Computed values

Crystal & Space group & Case & Functional & Result & lab value \\
\hline
MoFeIr2 & P4/mmm & - & WC & theoretical band gap 0.00 eV & - \\
cubic ScCu$_{4}$Sn & F$\bar{4}$3m, no. 216 & - & PBEsol & cell volume per atom 14.4 Å3/atom & - \\
monoclinic Na$_{4}$SiGeO$_{6}$ & Cm, no. 8 & superlattice period 2 + 2 & PBEsol & formation energy from the elements -2.10 eV/atom & - \\
tetragonal Co$_{2}$HfSi$_{2}$ & I4/mmm, no. 139 & - & PBEsol & electronic density of states near the Fermi level (within about 0.4 eV) 0.552 states/eV per atom & - \\
SrO2 & C2/c & - & r2SCAN & formation energy from the elements -2.14 eV/atom & SrO2 (I4/mmm): formation enthalpy = -641.42 kJ/mol (298 K) \\
monoclinic U$_{2}$SOTe$_{2}$ & P2$_{1}$/m, no. 11 & superlattice period 2 + 2 & PBEsol & cell volume per atom 21.9 Å3/atom & - \\
L10 CoPt & P4/mmm, no. 123 & - & r2SCAN & magnetization M 1.20 μB/atom & net moment = 1.2 μB/atom \\
monoclinic Cu$_{2}$AlGaO$_{4}$ & P2/c, no. 13 & superlattice period 2 + 2 & LMBJ & theoretical band gap 1.76 eV & CuAl0.5Ga0.5O2 (alloy, R-3m): band gap = 2.84 eV (optical absorption) \\
trigonal Sc$_{4}$ZrTiO$_{2}$ & P$\bar{3}$m1, no. 164 & superlattice period 2 + 2 & PBEsol & theoretical band gap 0.00 eV & - \\
trigonal ordered In$_{0.5}$Ga$_{0.5}$P & P3m1, no. 156 & superlattice period 3 + 3 & PBEsol & Debye temperature from elastic wave velocities 344.6 K & - \\
monoclinic Hf$_{2}$WAl$_{2}$Ga & C2/m, no. 12 & - & HSE06 & formation energy from the elements -0.40 eV/atom & - \\
tetragonal Zr$_{2}$Nb$_{2}$AlGa & P4/nmm, no. 129 & superlattice period 2 + 2 & r2SCAN & reflectance (589 nm) 47.98 %; real part of the complex refractive index at 589 nm 2.983; imaginary part of the refractive index at 589 nm 2.660; real part of the complex refractive index at 193 nm 1.817; imaginary part of the refractive index at 193 nm 1.847 & - \\